r2SCAN meta-GGA predicts that Cr$_{3}$SiSr [Pmmn] has a theoretical band gap of 0.00 eV.
r2SCAN meta-GGA gives B$_{2}$Be$_{3}$Si [Pnma] a magnetic moment of 0.00 μB per atom.
r2SCAN meta-GGA gives MgMnGe [P4/nmm] a density of 4.80 g/cm³, an energy above competing phases of -37 meV/atom, a cohesive energy of 3.24 eV/atom and a states at Fermi level of 0.29 per eV per atom.
r2SCAN meta-GGA predicts that N$_{3}$ScVY [P3m1] has a bulk modulus of 203 GPa.
r2SCAN meta-GGA predicts that Na2MgPb [P4/nmm] has a magnetic moment of 0.00 μB per atom.
r2SCAN meta-GGA gives O$_{4}$RuTl [P-1] a magnetic moment of 0.00 μB per atom.
r²SCAN+rVV10 predicts that Ag$_{5}$S$_{4}$Ti [P2$_{1}$/c] (remark: the magnetic order is undecided) has a largest atomic moment of 0.10 μB, a magnetisation of 0.01 T, a size of the spin polarisation at Fermi level of 5 % and a lead of parallel spins over the best other order of 0.0 meV per magnetic atom.
r2SCAN meta-GGA gives Rh$_{5}$V$_{3}$ [Amm2] a formation energy of -0.41 eV per atom.
r²SCAN+rVV10 predicts that LiAuTe [F-43m] has a formation energy of -0.58 eV per atom.
r2SCAN meta-GGA predicts that Ti6CuGa [Pm-3] has a density of 5.55 g/cm³, an energy above competing phases of 20 meV/atom, a cohesive energy of 4.55 eV/atom and a states at Fermi level of 0.85 per eV per atom.
rev-vdW-DF2 gives MgFe3Cu2Al4 [P4/mmm] (remark: the magnetic order is undecided) a largest atomic moment of 0.89 μB, a magnetisation of 0.13 T, a size of the spin polarisation at Fermi level of 56 % and a lead of parallel spins over the best other order of 2 meV per magnetic atom.
r2SCAN meta-GGA predicts that Li7Nb12O24 [P-1] (remark: the magnetic order is undecided) has a magnetic moment of 0.05 μB per atom.
r2SCAN meta-GGA gives a Ni$_{2}$Pd$_{3}$(100) slab [I4/mmm] a surface energy of 1.57 J/m².
r2SCAN meta-GGA predicts that GaLi$_{2}$Mn$_{2}$Te$_{5}$ [P1] has a shear modulus of 7 GPa and a Young's modulus of 19 GPa.
r2SCAN meta-GGA predicts that RuScSn$_{2}$ [Cmcm] has a volume of 20.2 Å³ per atom.
r2SCAN meta-GGA gives GeNiPd [P-62m] a formation energy of -0.40 eV per atom.
r²SCAN+U gives Ba$_{2}$NiO$_{12}$Te$_{3}$ [R-3m] a gain of a spin spiral over the lowest collinear order of 0.0 meV per magnetic atom, an angle from collinear of the spiral's nearest spins that turn of 0.00 ° and a twist of the spin spiral of 0 ° per nm.
r²SCAN+rVV10 predicts that AsSbZr [Pnnm] has a formation energy of -0.79 eV per atom.
r²SCAN+rVV10 gives AgAsMn$_{3}$Te$_{2}$ [Imm2] (remark: the magnetic order is undecided) a largest atomic moment of 4.34 μB, a magnetisation of 0.00 T and a lead of parallel spins over the best other order of -291 meV per magnetic atom.
r2SCAN meta-GGA predicts that SnMgYLuO6 [P21] has a bulk modulus of 163 GPa.
r2SCAN meta-GGA predicts that a CuHfPt(210) slab [Pnma] has a surface energy of 1.75 J/m².
r²SCAN+rVV10 predicts that Cu$_{6}$Ge$_{6}$LuY$_{5}$ [P31m] has a magnetic moment of 0.00 μB per atom.
the study of a magnetic slab (r²SCAN) predicts that Cu$_{3}$O$_{4}$ [P2$_{1}$/c] has a rise of the most magnetic element's moment at the face of -0.19 μB.
RPBE gives w-boron nitride [P6$_{3}$mc] (compare: structure) a volume in RPBE of 6.06 Å³ per atom and a formation energy in RPBE of -0.989 eV per atom. In the lab, BN (P63mc) shows a formation enthalpy of -263.2 kJ/mol (powder, 298.15 K, fluorine bomb calorimetry). In the lab, BN (F-43m) shows a volume of 5.91 Å³/atom (diffraction).